First-principles data

We ran MACE-MPA-0 (machine-learned potential) on trigonal Rb$_{4}$RhAuC$_{4}$ (P$\bar{3}$m1) and found that its bulk modulus B is 35 GPa. When trigonal Al$_{4}$TeSe$_{2}$S (P3m1) is calculated with PBE+D3(BJ), the bulk modulus B is 30 GPa. When cubic Li$_{2}$TlAl (Fm$\bar{3}$m) is calculated with GGA-PBE, the bulk modulus B is 34 GPa. When fluorite-type copper dialuminide (Fm$\bar{3}$m) is calculated with GGA-PBEsol, the bulk modulus B is 104 GPa. In experiments on CuAl2 (I4/mcm), the bulk modulus is 117 GPa (powder, equation of state fit). We ran r²SCAN on zinc-blende aluminum monophosphide (F$\bar{4}$3m) and found that its bulk modulus B is 91 GPa. Experimentally, AlP (F-43m) has a bulk modulus of 95 GPa. When orthorhombic CaZn$_{3}$O$_{4}$ (Amm2) is calculated with GGA-PBEsol, the bulk modulus B is 110 GPa. When α′-FeCo is calculated with GGA-PBEsol, the bulk modulus B is 225 GPa. When it is measured, the bulk modulus is 188 GPa (300 K). We ran GGA-PBEsol on rhombohedral ordered Cs$_{0.5}$K$_{0.5}$Cl (R$\bar{3}$m) (under 2 GPa pressure) and found that its bulk modulus B is 26 GPa. When orthorhombic Cd$_{3}$HgS$_{2}$Se$_{2}$ (Pmm2) is calculated with MACE-MPA-0 (machine-learned potential), the bulk modulus B is 44 GPa. We ran SevenNet-0 (machine-learned potential) on CuAu-ordered Ga2PAs (P-4m2) and found that its bulk modulus B is 68 GPa. When Cd6S4SeTe (P3m1) is calculated with Stillinger-Weber (force field), the bulk modulus B is 57 GPa. When HfTaO4 (P21/c) is calculated with MACE-MPA-0 (machine-learned potential), the bulk modulus B is 216 GPa. We ran GGA-PBE on rhombohedral lithium gallium disulfide (R3m) and found that its bulk modulus B is 55 GPa. We ran SevenNet-l3i5 (machine-learned potential) on tetragonal SrCaFe$_{2}$O$_{6}$ (P4/mmm) and found that its bulk modulus B is 122 GPa. We ran PBE+D3 on rhombohedral BiSbSeTe$_{2}$ (R3m) and found that its bulk modulus B is 26 GPa. When L21 VMn$_{2}$Si is calculated with GGA-PBEsol, the bulk modulus B is 252 GPa.